Computed values

DFT-LDA run on Ni4MgS6(0001) surface [R-3], 10.7 Å thick film finished: work function = 5.2 eV
GGA-PBEsol run on VRh2Sn [I4/mmm] finished: magnetization M = 0.3 μB/atom
PET-MAD-S 1.6 (machine-learned potential) run on Ga2CdS4 [Ama2] finished: bulk elastic modulus = 43 GPa
optB86b-vdW run on In8P3As5 [Pm], neutral As vacancy (site 2 of 5), 32-atom cell, from the pure elements (remark: doubtful: it includes the strain energy of another functional's geometry) finished: E_f = 2.1 eV
MACE-MPA-0 (machine-learned potential) run on B20 FeSi(001) surface, 11.2 Å thick film finished: surface energy per unit area = 2.1 J m⁻²
r2SCAN meta-GGA run on Sn3SiGe4 [Cm], neutral Sn vacancy (site 2 of 3), 32-atom cell, from the pure elements finished: E_f = 2.0 eV
optB86b-vdW run on Sn2GeSeTe2(11-20) surface [P3m1], 6.4 Å thick film finished: VBM depth below vacuum = 4.9 eV
GGA-PBE run on Ba2AlAs, (010) film, about 8 Å thick (on the ordered crystal's own axes), with In for the outermost Al finished: ⟨d_NN⟩ = 3.062 angstrom, thickness d from the bottommost to the topmost atom = 5.548 angstrom, nearest-neighbour separation between a substitutional atom and the host film = 2.777 angstrom
r2SCAN meta-GGA run on ordered PtGe0.5Si0.5(100) surface [Pmma], 7.5 Å thick film finished: surface energy per unit area = 0.7 J m⁻²
GGA-PBE run on MgSiO3, slab cut parallel to the (001) plane, ~7 Å thick, outermost O replaced by Se finished: E_vac − E_CBM = 3.9 eV
PBE+D3(BJ) run on VSn2S3Se3 [Cm], sheet, 2 layers (remark: doubtful) finished: work function = 5.6 eV
GGA-PBE run on ordered Si2.25Ge0.75N4 [P1], neutral N-site vacancy (site 8 of 16), 28-site supercell finished: computed width of the largest electronic gap close to E_F = 1.989 eV, computed E_LUMO − E_HOMO = 0.383 eV
PET-OMat-S (machine-learned potential) run on Al2GaIn5P6Sb2 [Fmm2] finished: isotropic aggregate V_P = 4.689 km/s, polycrystalline transverse sound velocity = 2.591 km/s, Debye characteristic temperature from elastic data = 288.9 K
GGA-PBEsol run on antiperovskite InLa3C, neutral In-site vacancy, 40-site supercell finished: DOS near E_F (about ±0.4 eV) = 0.792 states/eV per atom
GGA-PBEsol run on TiBaS3 [Pm-3m] finished: cell volume per atom = 22 Å³/atom [measured: TiBaS3 (P63/mmc): volume = 22.92 Å³/atom (diffraction)]
MACE-MPA-0 (machine-learned potential) run on B3N2P [P3m1], neutral B-site vacancy (next to 3 N), vs. pure elements, 24 atoms/cell finished: E_f = 2.7 eV
r2SCAN+rVV10 run on Ta [Im-3m], (110) surface, 13.9 Å film finished: work function = 4.9 eV [measured: work function = 4.8 eV (single crystal, (110) face, linear temperature fit extrapolated to 0 K, thermionic emission)]
PBE+D3(BJ) run on 3R-WS2 [R3m], ultrathin sheet, number of layers: 4 finished: cleaving energy = 0.6 J m⁻²
GGA-PBEsol run on Ti2NF2Br [Pmmm], Te substituting for Br, 16.7% Te finished: lattice parameter a = 3.115 angstrom, b lattice parameter = 3.902 angstrom, c = 7.019 angstrom, mean distance between the dopant and its 4 nearest neighbours = 2.695 angstrom, volumetric strain based on volume per atom = 1.026 %
GGA-PBEsol run on CuLi2O2 [Immm], neutral O-site vacancy, vs. pure elements, 25 atoms/cell finished: E_f = 2.5 eV
GGA-PBEsol run on Co2B [I4/mcm], (101) surface, 4.8 Å film finished: magnetization M = 0.7 μB/atom
r2SCAN+rVV10 run on PtZrHfS6, neutral Hf-site vacancy in a sheet, 36-site supercell finished: E_vac − E_CBM = 6.6 eV
GGA-PBEsol run on Mo3TlTe3 [P63/m], In substituting for Tl, 1 in 4 finished: lattice parameter a = 9.378 angstrom, c = 4.558 angstrom, mean distance between the dopant and its 9 nearest neighbours = 3.508 angstrom, volumetric strain based on volume per atom = -0.533 %
PBE+D3(BJ) run on Ga2In2S3Se [P3m1], neutral In-site vacancy (next to 1 Ga and 3 Se), 32-site supercell (remark: doubtful: the moment doesn't fit the electron count, so bands are partly filled on this k-mesh) finished: cell spin magnetic moment = 0.686 Bohr magnetons, maximum spin magnetic moment on a single atom = 0.141 Bohr magnetons
GGA-PBE run on GaCd2CuSe4 [I-42m], Zn substitutional on Ga, 1/4 substitution finished: lattice parameter a = 5.880 angstrom, c = 12.01 angstrom, mean distance between the dopant and its 4 nearest neighbours = 2.491 angstrom, volumetric strain based on volume per atom = -0.335 %
PET-MAD-S 1.6 (machine-learned potential) run on bct In(100) surface, 5.0 Å thick film finished: surface energy per unit area = 0.5 J m⁻² [measured: In (I4/mmm): mean surface energy = 0.63 J/m² (generally measured just below melting point)]
GGA-PBE run on Ga3Li2NaS3Se3 [P31m] finished: computed electronic band gap = 0.9 eV
r2SCAN meta-GGA run on MoSeTe [P-3m1], Sb substitutional on Se, 1/8 substitution finished: computed E_LUMO − E_HOMO = 0.000 eV
r2SCAN+D3(BJ) run on SnSSe [Pm] finished: lattice parameter a = 6.115 angstrom, b lattice parameter = 3.745 angstrom, c = 12.95 angstrom, theoretical density = 5.146 g/cm3, ⟨d_NN⟩ = 2.614 angstrom, lattice parameter β (conventional cell) = 90.11 °
GGA-PBEsol run on CaSi, slab cut parallel to the (001) plane, ~8 Å thick finished: work function = 3.5 eV
r2SCAN meta-GGA run on MoWSeS2Te, ultrathin sheet finished: computed electronic band gap = 1.6 eV
GGA-PBEsol run on La2ScS3 [Immm] finished: avg. distance from Sc to its 6 NNs = 2.699 angstrom